With DFT (LDA), we obtain for the (110) surface of chalcopyrite CuInSe₂ (I-42d) (film 4.1 angstroms in thickness) a valence band maximum below the vacuum level of 5.56 eV. When CuInSe2 (I-42d) is measured, the ionisation energy is 5.65 eV (single crystal, (011) face, photoelectron spectroscopy).